Computed values

## Cs2Al2SO3 (R-3m), +1.5% biaxial strain in the (0001) plane, other dimensions held
PBE results
remark: doubtful
hole mass (harmonic mean over directions): 1.874 m_e

## wurtzite InP (P63mc)
LAK results
hole mass (harmonic mean over directions): 0.243 m_e
shear modulus (Hill average): 28.91 GPa
Young's modulus (Hill average): 75.72 GPa
elastic constant C11: 104.4 GPa
elastic constant C12: 53.63 GPa
experimental value: InP (F-43m): shear modulus 34.3 GPa (isotropic average of measured elastic constants), Young's modulus 89 GPa; InP (P63mc): hole mass 0.25 m_e (nanostructure, in the basal plane, magneto-photoluminescence up to 29 T)

## aluminate sodalite Cd4Al6O12S
PW91 results
remark: doubtful
hole mass (harmonic mean over directions): 5.374 m_e

## LaZrNO2 (I212121, no. 24), on the lattice of LaTiNO2
r²SCAN results
hole mass (harmonic mean over directions): 1.148 m_e

## AlTaO4 (Pbcn, no. 60), +1% biaxial strain in the (001) plane
mBJ results
hole mass (harmonic mean over directions): 1.826 m_e

## GeTiO3 (R-3, no. 148)
PBEsol results
hole mass (harmonic mean over directions): 0.597 m_e

## SrGa2Se4 (Cccm, no. 66), +1.2% biaxial strain in the (010) plane
PBEsol results
hole mass (harmonic mean over directions): 0.657 m_e
energy relative to the unstrained cell: 1.639 meV/atom
mean in-plane stress, positive in tension: 0.911 GPa

## Sc2InGaO6 (P1), P1 order with 57% unlike pairs
r²SCAN results
hole mass (harmonic mean over directions): 2.613 m_e